Computed values

| formula | symmetry | measured | method | remark | result |
|---|---|---|---|---|---|
| ErCrO4 | I41/a | - | r2SCAN+U | without LO-TO splitting | highest zone-center phonon frequency 834 cm⁻¹ |
| triclinic NdBO3 | - | volume = 12.10 Å³/atom (293 K, diffraction) | r2SCAN meta-GGA | - | volume 12.2 Å³ per atom |